Calculated properties

Task: estimate the DFT (r2SCAN) result for rutile-type WO$_2$.
Answer: magnetic moment 0.00 Bohr magnetons per atom

Experimentally, Cl2 Fe1 (R-3m) has a saturation moment per atom of 1.467 μB (single crystal, in a saturating field, 4.2 K, saturation magnetisation above the metamagnetic transition).
Q: What does r2SCAN+U give for Cl2 Fe1 in Cmc2$_1$, #36 (remark: the magnetic order is undecided)?
A: The magnetic moment is 0.00 Bohr magnetons per atom.

Task: estimate the r2SCAN+U result for Au1 Cs1 F6 Ni1 in I$\bar{4}$m2, #119.
Answer: magnetic moment 0.00 Bohr magnetons per atom

Task: estimate the r2SCAN+rVV10 result for Cr2 Fe1 Te4 in C2/m, #12.
Answer: magnetic moment 1.37 Bohr magnetons per atom